- monoclinic Lu2UTiO8 (lutetium uranium titanium oxide) in C2, No. 5: hybrid DFT (HSE06) calculated direct band gap 3.75 eV, volumetric mass density 8.66 g/cm3
- orthorhombic Bi4Cu4S9 (bismuth copper sulfide) in Pnma, No. 62: DFT (r2SCAN) atomic volume 21.4 Å3/atom [lab value: volume 21.58 Å³/atom (diffraction)]
- Li2In2W3TeO16 in P2: DFT (r2SCAN) formation enthalpy -2.07 eV/atom
- triclinic Cr2Sn3O8(P2O7)2 in P-1, No. 2: r²SCAN+rVV10 atomic volume 13.4 Å3/atom
- tetragonal LaFe4P2 (lanthanum iron phosphide) in P42/mnm, No. 136, (201) facet: DFT (r2SCAN) vacuum work function 3.54 eV
- orthorhombic RuAlSb (ruthenium aluminum antimonide) in Cmce, No. 64: r²SCAN+rVV10 volumetric mass density 7.53 g/cm3, energy relative to competing phases 295 meV atom⁻¹, atomization energy per atom 4.64 eV/atom, total DOS at the Fermi energy 0.22 per eV per atom
- trigonal CaBi2O6 (calcium bismuth oxide) in P-31m, No. 162: DFT (r2SCAN) formation enthalpy -1.48 eV/atom
- LiCuAl2 in Fm-3m, (100) surface: DFT (r2SCAN) surface energy per unit area 0.84 J m-2
- orthorhombic intermetallic NiPd4Pt8Al in Amm2, No. 38: DFT (r2SCAN) (remark: the magnetic order is undecided) largest atomic magnetic moment 1.21 Bohr magnetons, magnetic polarization J 0.17 T, absolute spin polarisation at the Fermi level 11 %
- triclinic Sc2S3 (scandium sulfide) in P-1, No. 2: DFT (r2SCAN) formation enthalpy -2.17 eV/atom [lab value: Sc2S3 (Fddd): formation enthalpy -1171.5 kJ/mol (298 K)]
- tetragonal Ga32BiAs8P23 in P-42m, No. 111: r²SCANh calculated E_gap 1.93 eV
- trigonal CsTlBaPt2Ir4B7N7Te12 in P3, No. 143: r²SCAN+rVV10 formation enthalpy -0.84 eV/atom
- orthorhombic Be11PtSe12 (beryllium platinum selenide) in Pmna, No. 53: r²SCANh calculated E_gap 0.26 eV
- monoclinic Na6Mg3Ge4Se12 in P2, No. 3: DFT (r2SCAN) formation enthalpy -1.02 eV/atom
- tetragonal CuMg2AlSe4 (copper magnesium aluminum selenide) in I-42m, No. 121: DFT (PBEsol) formation enthalpy -0.89 eV/atom
- monoclinic TaAsO5 in C2, No. 5: DFT (r2SCAN) net magnetic moment μ 0.00 Bohr magnetons per atom